DFT results

Q: What does PBEsol give for a (3 1 1) slab of vanadium (space group Im-3m, no. 229) (6.8 Å film)?
A: The electron work function is 3.87 eV.
In experiments on V (Im-3m), the work function is 4.1 eV.

Task: estimate the PBEsol result for a (0 0 1) slab of β-iron tetraphosphide (13.7 Å film) (remark: doubtful).
Answer: electron work function 5.17 eV

Q: What does optB88-vdW give for a (1 0 0) slab of collapsed tetragonal Ca122 (7.9 Å film) (remark: doubtful)?
A: The electron work function is 4.28 eV.
In the lab, CaFe2As2 (122-type iron arsenide, I4/mmm) shows a work function of 2.7 eV ((001) face, photoemission spectroscopy).

Task: estimate the PBEsol result for the (110) surface of CoAgAl2 (space group P4/mmm) (6.1 Å film).
Answer: electron work function 4.78 eV

Task: estimate the PBE result for a film with its surfaces parallel to the (001) planes of aluminum arsenide (about 8 Å thick, with Ga for the outermost Al).
Answer: electron work function 4.76 eV

Q: What does r²SCAN give for a (1 1 0) slab of TiTaSi4 (space group F222, no. 22) (6.2 Å film)?
A: The electron work function is 4.23 eV.

Task: estimate the r²SCAN result for a 2D form of WRe2S6.
Answer: electron work function 4.22 eV

Q: What does PBEsol give for a (1 1 0) slab of FeCu (space group P4/mmm, no. 123) (7.0 Å film)?
A: The electron work function is 4.57 eV.

Task: estimate the PBE result for a (0 1 0) slab of ordered Hf0.5Ti0.5MoC2 (space group C2/m, no. 12) (6.2 Å film).
Answer: electron work function 3.90 eV

Task: estimate the r²SCAN result for a (0 1 0) slab of WNbO4 (space group Cmmm, no. 65) (7.0 Å film).
Answer: electron work function 5.24 eV

Task: estimate the r2SCAN+D3(BJ) result for a (0 0 1) slab of fcc aluminum (4.0 Å film) (remark: doubtful: the result may have an error that comes from the set-up or the analysis).
Answer: electron work function 4.37 eV
When it is measured, the work function is 4.41 eV (fcc, (001) face).

Q: What does PBEsol give for the (100) surface of AgCuSn (space group I4/mmm) (8.2 Å film)?
A: The electron work function is 4.41 eV.